Simulation summary

InS (P6₃mc, hexagonal); r2SCAN+rVV10; volume 26.3 Å³ per atom [expt.: InS (Pnnm): volume = 23.29 Å³/atom (diffraction)]
Fe3RuS8 (P2/m); HSE06; computed band gap 2.14 eV
BaFe₂Sb₂ (I4/mmm, tetragonal); r2SCAN; largest atomic moment 3.04 μB; magnetisation 0.00 T; size of the spin polarisation at Fermi level 0.00 %; lead of parallel spins over the best other order -234 meV per magnetic atom
WO₃ (R3c, rhombohedral); r2SCAN; electronic permittivity by r2SCAN 5.32 [expt.: WO3 (P21/c): electronic permittivity = 5 (300 K)]
CdAl₂GeP₄ (I-42m, tetragonal); r2SCAN; shear modulus 45 GPa; Young's modulus 115 GPa
(100)-oriented KSbP₂S₆ surface (P1, triclinic); r2SCAN; surface energy 0.09 J/m²
CdZnSeS (R3m), wavelength: 405, thickness: 500, diameter: 20, bias: 1.2, gap: HSE06, bands: semilocal; HSE06, with r2SCAN's spin-orbit correction; computed band gap in the photodiode 2.07 eV
AgCuIn₂S₄ (I-4, tetragonal); r2SCANh; formation energy -0.64 eV per atom
(110)-oriented PtSc₆N₄ surface (I4/mmm, tetragonal); r2SCAN; work function 2.86 eV
CuRu₃O₁₂ (R3c, rhombohedral); r2SCAN+U (remark: the magnetic order is undecided); net magnetic moment 0.06 μB per atom
(20-23)-oriented LaBeSi surface (P6₃/mmc, hexagonal); r2SCAN; surface energy 1.27 J/m²
Rb₃P₆N₁₁ (P4₁32, cubic); PBEsol; density 3.39 g/cm³; energy above competing phases -99 meV/atom